Computed values

r2SCAN+D3(BJ) gives cubic C₄H₁₂Br₄FeAs (F4̄3m) (at 3 GPa) an average volume per atom of 12.6 Å³/atom. CHGNet 0.3.0 (machine-learned potential) predicts that trigonal CdAgNaSeS (P3m1) (+3% axial strain in the [11̄00] direction) has an average volume per atom of 23.8 Å³/atom. rev-vdW-DF2 predicts that PbS (Cmcm) (at 6 GPa) has an average volume per atom of 23.3 Å³/atom. Measurements on PbS (Fm-3m) at ambient pressure find a volume of 26.06 Å³/atom (250 K, diffraction). SevenNet-l3i5 (machine-learned potential) predicts that monoclinic In₄SiS₄ (Cc) (+2% axial strain in the [010] direction) has an average volume per atom of 27.1 Å³/atom. PBEsol gives monoclinic Bi₂Ba₂O₇ (C2/m) (under biaxial strain of -3.6% in the (010) plane) an average volume per atom of 20.8 Å³/atom. r2SCAN gives orthorhombic NbMg₂Sb₃ (Cmcm) an average volume per atom of 24.7 Å³/atom. rVV10 gives monoclinic Hf₂S₂SeTe (Pm) (Pm configuration, 60% heteroatomic pairs) an average volume per atom of 25.7 Å³/atom. r2SCAN predicts that rhombohedral Mo₃NbHf₂ (R3̄m) (under biaxial strain of -1% in the (0001) plane) has an average volume per atom of 18.2 Å³/atom. PBEsol gives rhombohedral TaTi₂MgO₆ (R3) (under biaxial strain of +0.8% in the (0001) plane) an average volume per atom of 10.6 Å³/atom. PBEsol predicts that orthorhombic Cu₅Mg₅SrBa (Pmmm) has an average volume per atom of 20.9 Å³/atom. PET-OMAD-S+D3(BJ) (machine-learned potential) gives wurtzite-stannite SnHgAg₂Se₄ (+3% axial strain in the [010] direction) an average volume per atom of 26.4 Å³/atom. Measurements on unstrained SnHgAg2Se4 (Pmn21) find a volume of 27.13 Å³/atom (diffraction). MACE-MPA-0 (machine-learned potential) predicts that Sn5Se4Te (I4/mmm) has an average volume per atom of 28.7 Å³/atom. r2SCAN gives monoclinic RuV₁₀ (C2/m) (under biaxial strain of +1% in the (001) plane) an average volume per atom of 13.3 Å³/atom. LAK gives cubic Pd₇Nb (Fm3̄m) (at 3 GPa) an average volume per atom of 16.0 Å³/atom. r2SCAN gives rhombohedral B₅AlN₄P₂ (R3) an average volume per atom of 9.0 Å³/atom. PBEsol predicts that monoclinic Ge₃STe₂ (Cm) has an average volume per atom of 23.9 Å³/atom. r2SCAN+rVV10 gives Mn4AlC2As (P-6m2) (no spin) an average volume per atom of 10.6 Å³/atom. r2SCAN gives monoclinic Zr₂La₂O₇ (C2/m) (under biaxial strain of +1.5% in the (001) plane) an average volume per atom of 18.4 Å³/atom. Experimentally, unstrained Zr2La2O7 (Fd-3m) has a volume of 14.26 Å³/atom (diffraction). r2SCAN predicts that Ni2Pd4Ge3 (Amm2) (+1% biaxial strain in the (001) plane) has an average volume per atom of 14.2 Å³/atom. rMS-RPBEl gives tetragonal ScLuSi (I4/mmm) (under biaxial strain of -2% in the (001) plane) an average volume per atom of 21.3 Å³/atom. PBEsol gives TaNb2Cr2N5 (Imm2) (at 10 GPa) an average volume per atom of 9.5 Å³/atom. PBEsol gives orthorhombic Bi₄Sc₅S (Immm) an average volume per atom of 24.4 Å³/atom. rev-vdW-DF2 predicts that trigonal Zr₃HfSTe₇ (P3m1) has an average volume per atom of 28.9 Å³/atom. HSE06 predicts that orthorhombic Ba₄GeTeIBr (Imma) (Imma configuration, 100% heteroatomic pairs) has an average volume per atom of 43.0 Å³/atom.